Crystal & Symmetry & System & Functional & Remark & Atomic volume [Å³/atom] & experimental value \\
\hline
NbHfSr$_{2}$O$_{6}$ & P4/mmm, tetragonal & - & PBEsol & - & 13 & - \\
WMoS2Se2 & Pm & - & PBE+D3(BJ) & - & 18 & - \\
TaNb2N3 & Immm & at 4 GPa & PBE & - & 11 & - \\
Sn$_{2}$Zn$_{3}$Cu & Pmm2, orthorhombic & biaxially strained by +0.5% in the (100) plane & PBEsol & - & 19 & - \\
HfV2N3 & P-3m1 & - & SevenNet-l3i5 (machine-learned potential) & - & 10 & - \\
CrB-type AlHf & - & at a pressure of 10 GPa & PBE & - & 18 & - \\
TiNbCN & R3m & - & SevenNet-0 (machine-learned potential) & - & 11 & - \\
ordered Ge$_{0.25}$Si$_{0.75}$O$_{2}$ & C2/m, monoclinic & biaxially strained by +1% in the (100) plane & rigid-ion Morse (force field) & - & 9 & - \\
TaNbO5 & P21/m & at 8 GPa & PBEsol & - & 13 & - \\
MoTiSe$_{4}$ & P-6m2, hexagonal & - & LDA & - & 20 & - \\
cubic Laves phase PbAu$_{2}$ & - & biaxially strained by +3.6% in the (110) plane & WC & - & 22 & unstrained PbAu2 (Fd-3m): volume = 20.75 Å³/atom (diffraction) \\
fcc wolfram & - & - & PET-MAD-S 1.6 (machine-learned potential) & - & 16 & W (Im-3m): volume = 15.85 Å³/atom (diffraction) \\
AuCdSn2 & P-6m2 & P-6m2 order with 50% unlike pairs & PBE & - & 26 & - \\
InCu$_{2}$ScS$_{4}$ & I-4, tetragonal & biaxially strained by +1.5% in the (100) plane & MACE-MPA-0 (machine-learned potential) & - & 22 & - \\
clinopyroxene magnesium metagermanate & C2/c, monoclinic & - & MACE-MPA-0 (machine-learned potential) & - & 11 & volume = 10.88 Å³/atom (293 K, diffraction) \\
Cu$_{2}$IrReP$_{6}$ & R-3, rhombohedral & at a pressure of 4 GPa & PBEsol & - & 15 & - \\
In4SbAs3 & P-43m & - & PBE & - & 32 & - \\
CrV$_{3}$O$_{8}$ & Cmmm, orthorhombic & - & MACE-MPA-0 (machine-learned potential) & - & 10 & - \\
Mn$_{8}$Zr$_{3}$Si & P3m1, trigonal & [0001] axis strained uniaxially by -2.4% & PBEsol & - & 13 & - \\
Ga$_{7}$N$_{3}$As$_{3}$Bi & R3m, rhombohedral & - & PBE & - & 19 & - \\
CrNbN & P4/nmm, tetragonal & biaxially strained by -0.5% in the (001) plane & PET-MAD-S 1.6 (machine-learned potential) & - & 11 & unstrained CrNbN (P4/nmm): volume = 11.36 Å³/atom (diffraction) \\
WHfSbP & Imm2, orthorhombic & biaxially strained by +1.2% in the (001) plane & PET-MAD-S 1.6 (machine-learned potential) & - & 19 & - \\
Zn3O4 & Fd-3m & - & PET-MAD-S 1.6 (machine-learned potential) & - & 11 & - \\
In$_{2}$Ag$_{9}$Au & Cmmm, orthorhombic & [100] axis strained uniaxially by +1.6% & PBEsol & - & 17 & - \\
ordered Cd$_{0.5}$Zn$_{0.5}$Te & Pmm2, orthorhombic & biaxially strained by +1% in the (001) plane & PBE & - & 33 & - \\
AlIn3Sb2Bi2 & Fmm2 & - & MACE-MPA-0 (machine-learned potential) & - & 32 & - \\
CuNiTi$_{2}$ & P2$_{1}$/m, monoclinic & [001] axis strained uniaxially by +0.75% & MACE-MPA-0 (machine-learned potential) & - & 14 & - \\
ordered PtS$_{0.75}$Se$_{0.75}$Te$_{0.5}$ & Pm, monoclinic & [010] axis strained uniaxially by +1.6% & PET-OMat-S (machine-learned potential) & doubtful: it relaxed to a cell whose proportions differ from the given one's by over 8% & 24 & - \\
MoTaN$_{2}$ & P6$_{3}$/mmc, hexagonal & biaxially strained by -0.75% in the (10-10) plane & r2SCAN & - & 10 & - \\
ordered AlAs$_{0.5}$Sb$_{0.5}$ & P4/mmm, tetragonal & at a pressure of 1 GPa & PBEsol & - & 21 & - \\
PbSi$_{4}$C$_{7}$ & P-6, hexagonal & at a pressure of 2 GPa & LDA & - & 13 & - \\
VNb$_{4}$TaN$_{6}$ & P-6, hexagonal & [1-100] axis strained uniaxially by +2% & CHGNet 0.3.0 (machine-learned potential) & - & 11 & - \\